Simulation summary

compound  space group  system  theory  result  expt.
monoclinic Ga$_2$TeS$_4$  C2/m  -  HSE06+D3  calculated bandgap 2.3 eV  -
bct Si  I4/mmm  at 6 GPa  r2SCAN+rVV10  V/N 20 Å³ per atom  Si (Fd-3m) at ambient pressure: volume 20.02 Å³/atom (298 K, diffraction)